r-BN (R3m, No. 160) by r2SCAN+rVV10 -> lattice constant a 2.502 Å, lattice constant c 9.680 Å, density 2.356 g/cm³, mean distance to the nearest neighbour 1.445 Å, shortest distance from N to its first shell of neighbours 1.445 Å, longest distance from N to its first shell of neighbours 1.445 Å; vs experiment: a = 2.498 Å (rhombohedral), density = 2.25 g/cm³ (rhombohedral)
GaNi2Ti3 (P4/mmm, No. 123) by HSE06 -> theoretical band gap 0.00 eV
InRu3Ti4 (P4/mmm, No. 123) by r2SCAN -> formation energy -0.57 eV/atom
Mg2Ba4Sb3As (Cm, No. 8) by r2SCAN -> lowest optical phonon at the zone centre (negative if imaginary) 47.43 cm⁻¹
SnCuNb4 (I422, No. 97) by HSE06 -> volume 17.7 Å³/atom
ZnK2S2 (Ibam, No. 72) by HSE06 -> theoretical smallest direct gap 3.738 eV; vs experiment: optical gap = 3.9 eV (powder, diffuse reflectance)
CuAu-ordered InCuS2 (P-4m2, No. 115) by PET-OMat-S (machine-learned potential) -> bulk modulus 65 GPa; vs experiment: InCuS2 (chalcopyrite, I-42d): bulk modulus = 71.1 GPa
YScAlN3 (C2/m) by MACE-MPA-0 (machine-learned potential) -> formation energy -1.48 eV/atom
PbAg2S2 (P-3m1) by TASK -> hole mass (harmonic mean over directions) 0.945 m_e
HgTi (P4/nmm, No. 129) by r2SCAN -> lowest optical phonon at the zone centre (negative if imaginary) 33.70 cm⁻¹
Nb2Ta2CN (P3m1, No. 156), +1% biaxial strain in the (0001) plane by optB86b-vdW -> volume 13.9 Å³/atom
Zn4BeS5 (I-4m2, No. 119) by BEEF-vdW -> elastic Debye temperature 392.4 K
KSnBrI2 (P21/m) by DD-RSH-CAM -> theoretical smallest direct gap 3.678 eV
Al6N2P3As (P3m1, No. 156) by MACE-MPA-0 (machine-learned potential) -> lowest optical phonon at the zone centre (negative if imaginary) 52.27 cm⁻¹
ZnBe3Te4 (P-43m, No. 215) by r2SCAN+D3(BJ)-ATM -> static dielectric constant 8.8
TeO3 (R-3c, No. 167) by r2SCAN -> elastic constant C44 186.4 GPa, Poisson's ratio (Hill average) 0.119, longitudinal speed of sound in a polycrystal 6.541 km/s, transverse speed of sound in a polycrystal 4.303 km/s, elastic Debye temperature 621.8 K
In2Pt (Fm-3m, No. 225) by WC (remark: without LO-TO splitting) -> highest zone-center phonon frequency 136 cm-1
PtRu (P4/mmm, No. 123) by GAM -> lowest optical phonon at the zone centre (negative if imaginary) 170.1 cm⁻¹
Cs2YbCl4 (I4/mmm), +1.5% biaxial strain in the (001) plane by HSE06 -> lowest optical phonon at the zone centre (negative if imaginary) 26.68 cm⁻¹
TiSiC2 (P63mc, No. 186) by r2SCAN -> hole mass (harmonic mean over directions) 0.714 m_e
Mg2SeTe (R-3m, No. 166) by LDA (remark: doubtful: it includes the strain energy of another functional's geometry) -> energy relative to the R3m structure -19.17 meV/atom
stannite SnZnCu2S4, +0.75% uniaxial strain along [100] by HSE06 -> volume 20.2 Å³/atom; vs experiment: unstrained SnZnCu2S4 (I-4): volume = 20.02 Å³/atom (293 K, diffraction)
ZnTiZrN (P2/m, No. 10) by LDA (remark: doubtful: it includes the strain energy of another functional's geometry) -> formation energy -1.16 eV/atom
SrSnCl6 (Fm-3m) by PBEsol -> bulk modulus 25 GPa
Ga2CdGeAs4 (I-42m, No. 121) by PBE0-1/3 -> theoretical band gap 2.00 eV
2H-SnS2 (P-3m1, No. 164) by HSE06+D3(BJ) -> theoretical smallest direct gap 2.781 eV; vs experiment: smallest direct gap = 2.88 eV (CdI2 type (C6), direct transition, optical absorption)
AgNbHf2 (P4/mmm, No. 123) by r2SCAN -> volume 19.8 Å³/atom
ZrCr2Mn (F-43m) by HISS -> lowest optical phonon at the zone centre (negative if imaginary) 212.7 cm⁻¹
NaCl-type MgTe by PBEsol -> highest zone-centre vibration of the computed cell 158.0 cm⁻¹
InH3 (Immm) by SevenNet-l3i5 (machine-learned potential) (remark: doubtful: it includes the strain energy of another functional's geometry) -> formation energy 0.43 eV/atom
SrSn5Te6 (C2/m) by M06-SX -> theoretical band gap 0.79 eV
WFr2OCl5 (I4mm, No. 107), +2% biaxial strain in the (001) plane by r2SCAN -> energy relative to the unstrained cell 1.395 meV/atom, mean in-plane stress, positive in tension 0.287 GPa